DFT results

CoIn2 in Fddd, (100) surface, 6.4 Å film by HISS → calculated band gap 0.00 eV
MnNaRb2H6 in P-3m1 by hybrid DFT (HSE06) → calculated band gap 2.52 eV
(101)-oriented Pd2Ti3 surface in P4/mmm, film thickness 11.2 Å by N12 → calculated band gap 0.00 eV
AlB2N3 in P6_3/mcm, 2D slab, 3 monolayers by r2SCAN+rVV10 → calculated band gap 3.82 eV
(010)-oriented Ga4Ir2Sr3 surface in C2/m, film thickness 6.7 Å by HSE12s → calculated band gap 0.00 eV
BaRu2BP in I4mm, (100) surface, 6.0 Å film by TM → calculated band gap 0.00 eV
(010)-oriented Rh3Mn2Si surface in Cmmm, film thickness 6.3 Å by hybrid DFT (HSE06) → calculated band gap 0.00 eV
BaGe2Sb2 in C2/m by DFT (r2SCAN) → calculated band gap 0.00 eV
InAl2GaAs2P2 in Pmm2 by r2SCAN0 → calculated band gap 2.61 eV
Fe2Co2Ni in I4mm, (100) surface, 4.9 Å film by hybrid DFT (HSE06) → calculated band gap 0.00 eV
BaTiS4 in C2/c, (001) surface, 8.3 Å film by DFT (r2SCAN) → calculated band gap 1.60 eV
Co2PtNi3Al6 in P2/m, (100) surface, 12.2 Å film by hybrid DFT (HSE06) → calculated band gap 0.00 eV
GaBiTeO6 in P312 by DFT (r2SCAN) → calculated band gap 2.84 eV; vs observed: band gap 3.49 eV (298 K, UV-vis diffuse reflectance)
(001)-oriented AlCr4Te8 surface in F-43m, film thickness 5.5 Å by hybrid DFT (HSE06) → calculated band gap 0.00 eV
(110)-oriented HgIn6Te4 surface in P-1, film thickness 8.1 Å by DFT (PBEsol) → calculated band gap 0.56 eV
(010)-oriented Pd2Nb surface in Immm, film thickness 9.8 Å by hybrid DFT (HSE06) → calculated band gap 0.00 eV
carborundum (SiC) in Amm2 by HISS → calculated band gap 1.52 eV; vs observed: SiC (21R): band gap 2.85 eV (4 K, indirect, exciton energy gap (exciton binding energy not added))
Cu7In6 in R-3m, (10-11) surface, 4.4 Å film by DFT (r2SCAN) → calculated band gap 0.00 eV
InSbTe2 in R3m, (11-20) surface, 6.4 Å film by DFT (PBEsol) (remark: doubtful: the gap is so narrow that the bands may be crossed or inverted) → calculated band gap 0.06 eV
(11-20)-oriented Co2VSi3 surface in R3m, film thickness 3.7 Å by hybrid DFT (HSE06) → calculated band gap 0.00 eV
(10-10)-oriented InPt2Gd surface in P6_3/mmc, film thickness 11.8 Å by DFT (r2SCAN) → calculated band gap 0.00 eV
Ni6AuPd5Co2 in C2 by hybrid DFT (HSE06) → calculated band gap 0.00 eV
BaMgY2O5 in Immm, (100) surface, 3.8 Å film by vdW-DF-cx → calculated band gap 3.00 eV
GaIrSc in Pnma by HISS → calculated band gap 0.00 eV
LiCaCoH6, (110) film, about 9 Å thick, with Br for the outermost H by DFT (r2SCAN) → calculated band gap 0.00 eV
(101)-oriented Cu2PdSc2 surface in I4/mmm, film thickness 9.6 Å by DFT (PBEsol) → calculated band gap 0.00 eV
(101)-oriented Ti2Ba3O6 surface in I4/mmm, film thickness 7.8 Å by HSEsol → calculated band gap 0.00 eV
LaAg2Zn in R-3m by rev-vdW-DF2 → calculated band gap 0.00 eV
TiHf2Se6 in P-31m, 2D slab, 1-layer by r2SCAN+D3(BJ) → calculated band gap 0.46 eV
(110)-oriented Rb2TeSe2 surface in Cmc2_1, film thickness 6.3 Å by MS0 → calculated band gap 1.96 eV
(110)-oriented Cu7Ag2 surface in I4/mmm, film thickness 5.8 Å by hybrid DFT (HSE06) → calculated band gap 0.00 eV
(010)-oriented RhZnLa2O6 surface in P2_1/c, film thickness 11.3 Å by hybrid DFT (HSE06) → calculated band gap 1.51 eV